## Au₂InSnSr in No. 44
HSE results
remark: without LO-TO splitting
highest Γ-point phonon frequency: 171 cm⁻¹

## Al₂As₂InP in No. 156, +1% uniaxial strain parallel to [0001]
HSE results
calculated minimum direct band gap: 1.686 eV

## GaIn₅Ir₄Pd₂ in No. 139
PET-OMAD-S (machine-learned potential) results
vt (polycrystal): 2.022 km/s
Debye temperature from elastic constants: 266.9 K

## AlGaN₂ in No. 25
HSE results
calculated minimum direct band gap: 3.929 eV

## InO₃P in No. 36
GGA-PBEsol results
electron effective mass m*: 0.47 m_0

## As₄Se₅ in No. 11, P = 3 GPa
HSE06+D3(BJ) results
calculated minimum direct band gap: 1.717 eV

## BaO₈Sr₃ in No. 44
GGA-PBEsol results
static εr: 7.4

## HfTaW2C4 in Cmmm, on the lattice of HfTaNb2C4
r2SCAN+SOC results
calculated band gap: 0.00 eV

## Cr2IrAu5 in I4/mmm
GGA-PBEsol results
E_form: 0.17 eV/atom

## Al₂PSb in No. 160, P = 4 GPa
GGA-PBEsol results
remark: without LO-TO splitting
highest Γ-point phonon frequency: 446 cm⁻¹

## MgZr₃ in No. 139, biaxially strained by -1.5% in the (001) plane
r2SCAN+D3(BJ) results
remark: doubtful: the average over energy may be far from the value at the Fermi level itself, and can even change the other way
density of states N(E) averaged over approximately EF ± 0.2 eV: 0.750 states/eV per atom

## AlGa₄N₆Sc in No. 156
HSE06+BSE results
589 nm refractive index with excitonic contributions included: 2.406

## RbKCaH4 in I4mm, +1.8% shear strain between [001] and [100]
RS-DDH results
calculated minimum direct band gap: 6.011 eV

## ScAuF6 in R-3
SevenNet-l3i5 (machine-learned potential) results
V/N: 14.8 Å3/atom

## indium(III) antimonide in No. 87
GGA-PBEsol results
remark: without LO-TO splitting
highest Γ-point phonon frequency: 126 cm⁻¹
measured: InSb (F-43m): highest zone-centre phonon 179.5 cm⁻¹ (300 K, THz-TDS and far-FTIR reflectivity)

## NaO₂Sc in No. 166
HSE results
V/N: 14.2 Å3/atom

## Cs2LiAlCl6 in Fm-3m
SCAN results
calculated band gap: 4.68 eV

## CaHe2HfF6 in Fm-3m
TASK results
remark: doubtful
reciprocal of the direction-averaged inverse hole effective mass: 7.858 m_0

## Ag₄V in No. 69
SevenNet-0 (machine-learned potential) results
highest Gamma-point phonon wavenumber of the calculated cell: 198.8 cm⁻¹

## Al₂NiPtTi₂ in No. 187
LDA results
remark: doubtful: it includes the strain energy of another functional's geometry
E_form: -0.70 eV/atom

## Ag₂AsBaCaP in No. 12
GAM results
remark: doubtful: it includes the strain energy of another functional's geometry
E_form: -0.37 eV/atom

## MoNbRu₄ in No. 187, at the lattice parameters of NbW₄Mo
r²SCAN results
mean distance to the closest neighbouring atom: 2.638 Å
mean distance d_avg of the 8 nearest atoms from the Ru site: 2.829 Å

## cesium hexafluoroaurate in No. 148, biaxially strained by -3% in the (101̄0) plane
GGA-PBEsol results
remark: without LO-TO splitting
highest Γ-point phonon frequency: 616 cm⁻¹
measured: unstrained CsAuF6 (R-3): highest zone-centre phonon 640 cm⁻¹ (powder, infrared absorption)

## Bi2Te3 in P21/m
r²SCAN results
remark: without LO-TO splitting
highest Γ-point phonon frequency: 139 cm⁻¹
measured: Bi2Te3 (tetradymite, R-3m): highest zone-centre phonon 134 cm⁻¹ (Raman spectroscopy)

## LaPdSi in No. 109
MACE-MPA-0 (machine-learned potential) results
V/N: 22.7 Å3/atom

## GaInSeTe in No. 156, biaxially strained by -0.5% in the (0001) plane
r2SCAN+D3(BJ) results
remark: without LO-TO splitting
highest Γ-point phonon frequency: 259 cm⁻¹

## beta-Ga2O3 in C2/m, -1.5% biaxial strain in the (010) plane
GGA-PBEsol results
E_strain: 5.220 meV atom⁻¹
average in-plane stress (σxx + σyy)/2 (tensile > 0): -5.342 GPa

## HfAu6Ga in P4/mmm
MS0 results
density of states N(E) averaged over approximately EF ± 0.2 eV: 0.395 states/eV per atom

## AgCu₄Nb in No. 216
LDA results
density of states N(E) averaged over approximately EF ± 0.2 eV: 0.460 states/eV per atom

## NbW3 in Immm, at 4 GPa
r²SCAN results
density of states N(E) averaged over approximately EF ± 0.2 eV: 0.370 states/eV per atom
average band velocity magnitude at EF: 8.115 10⁵ m/s

## Cl₂H₄O₂V in No. 12
r²SCAN results
remark: not the ground state
V/N: 12.7 Å3/atom

## C₃IN in No. 11, P = 1.5 GPa
LDA+SOC results
min. optical phonon freq. at Γ (imag. as negative): 45.39 cm⁻¹